Compound, Space group, Functional, Phonon-limited resistivity along the most conductive direction at 300 K [μΩ cm], Electrical resistivity anisotropy ratio (max/min), Ziman resistivity ρe-ph at T = 77 K (r²SCAN) [μΩ cm], Temperature coefficient of the phonon-limited resistivity at 300 K in r2SCAN [% per K], r2SCAN Drude scattering time τ at 300 K [fs], Drude plasma frequency calculated with r2SCAN [eV], measured
rock salt zirconium(III) nitride, "Fm-3m, cubic", DFT-r2SCAN, 14.45, 1.00, 1.39, 0.42, 4.3, 8.90, "ZrN (Fm-3m): plasma energy = 7.35 eV (film, 295 K, Drude-Lorentz fit to published optical spectra)"
LaNiAl4Ge2, "R-3m, rhombohedral", DFT-r2SCAN, 16.84, 2.18, 2.14, 0.396, 23.6, 3.18, -